Calculated properties

Q: What does r2SCAN meta-GGA give for fcc Pt ((001) in-plane biaxial strain of -1.5%)?
A: The volume is 15 A^3/atom.
Measurements on unstrained Pt (Fm-3m) find a volume of 15.08 Å³/atom (diffraction).

Task: estimate the DFT (PBE) result for nickeline (AsNi) in P63/mmc.
Answer: volume 15 A^3/atom
Measurements on it find a volume of 14.07 Å³/atom (diffraction).

Q: What does DFT (PBEsol) give for antifluorite K2Se?
A: The volume is 37 A^3/atom.
As measured, it has a volume of 37.69 Å³/atom (diffraction).

Q: What does PET-OMat-S (machine-learned potential) give for L10 CuNi in P4/mmm?
A: The volume is 11 A^3/atom.

Q: What does PET-OMAD-S (machine-learned potential) give for NbW2 in I4/mmm?
A: The volume is 16 A^3/atom.

Q: What does DFT (PBEsol) give for hcp Mg in P63/mmc?
A: The volume is 23 A^3/atom.
Measurements on Mg (P63/mmc) find a volume of 23.79 Å³/atom (diffraction).

Q: What does DFT (PBE) give for rocksalt CZr in Fm-3m?
A: The volume is 13 A^3/atom.
As measured, it has a volume of 12.98 Å³/atom (298 K, diffraction).

Task: estimate the PET-OMat-S (machine-learned potential) result for GePdPt in I-4m2.
Answer: volume 17 A^3/atom

Q: What does PET-OMAD-S (machine-learned potential) give for CdS2TeZn2 in P3m1?
A: The volume is 24 A^3/atom.

Task: estimate the revPBE+D3(BJ) result for BaCd in Pm-3m.
Answer: volume 36 A^3/atom

Task: estimate the DFT-LDA result for zinc-blende ZnSe in F-43m.
Answer: volume 22 A^3/atom
Experiment gives it a volume of 22.55 Å³/atom (diffraction).

Task: estimate the EAM (force field) result for MoW2 in I4/mmm.
Answer: volume 16 A^3/atom